DFT results

monoclinic AgCNS, -1% biaxial strain in the (100) plane by DFT-r2SCAN => mean atomic volume 17.7 Å³ per atom [expt.: unstrained AgCNS (C2/c): volume = 18.00 Å³/atom (293 K, diffraction)]
Ti-Sn compound Ti$_{2}$Sn [P6$_{3}$/mmc, No. 194], +1.5% uniaxial strain along [11-20] by r2SCAN+rVV10 => mean atomic volume 18.1 Å³ per atom [expt.: unstrained Ti2Sn (P63/mmc): volume = 17.81 Å³/atom (diffraction)]
LiSc$_{2}$OsO$_{6}$ (lithium scandium osmium oxide) [P2$_{1}$/c, No. 14], +0.5% biaxial strain in the (001) plane by DFT-r2SCAN => mean atomic volume 10.6 Å³ per atom
NbAu2Zn [Fm-3m] by vdW-DF2 => mean atomic volume 18.9 Å³ per atom
La-Ag-Ga compound LaAg$_{2}$Ga$_{2}$ [I4/mmm, No. 139] by DFT-r2SCAN => mean atomic volume 21.0 Å³ per atom
Cu$_{2}$CdGeS$_{2}$Te$_{2}$ [Fmm2, No. 42], +0.75% uniaxial strain along [001] by PET-MAD-S 1.6+D3(BJ) (machine-learned potential) => mean atomic volume 23.5 Å³ per atom
Nb$_{3}$VO$_{10}$ (niobium vanadium oxide) [Pm, No. 6] by rev-vdW-DF2 => mean atomic volume 12.5 Å³ per atom
AuMg5Ga4 [R-3m] by DFT-PBEsol => mean atomic volume 18.9 Å³ per atom
H$_{5}$NCl$_{2}$ [Imm2, No. 44] by SevenNet-l3i5+D3(BJ) (machine-learned potential) => mean atomic volume 13.7 Å³ per atom
Tl2CuNiCl6 [P-3m1] by DFT-PBEsol (remark: doubtful) => mean atomic volume 22.2 Å³ per atom
Ti$_{2}$NbN$_{3}$ (titanium niobium nitride) [Immm, No. 71], -2% biaxial strain in the (010) plane by DFT-PBEsol => mean atomic volume 9.4 Å³ per atom
ordered AlP$_{0.4}$As$_{0.6}$ [I$\bar{4}$m2, No. 119], at 2 GPa by DFT-r2SCAN => mean atomic volume 21.4 Å³ per atom
ordered Cd$_{0.5}$Zn$_{0.5}$Te [P$\bar{4}$m2, No. 115], +2% uniaxial strain along [110] by DFT-PBEsol => mean atomic volume 31.1 Å³ per atom
bismuth trichloride [Pmmn, No. 59] by MACE-MPA-0+D3(BJ) (machine-learned potential) => mean atomic volume 28.2 Å³ per atom [expt.: BiCl3 (Pna21): volume = 27.58 Å³/atom (diffraction)]
CaYAg2Ga4 [Amm2], -3% uniaxial strain along [100] by PET-MAD-S 1.6 (machine-learned potential) => mean atomic volume 19.3 Å³ per atom
Ta$_{2}$Co$_{6}$B (tantalum cobalt boride) [Fm$\bar{3}$m, No. 225], no spin by DFT-PBEsol => mean atomic volume 11.0 Å³ per atom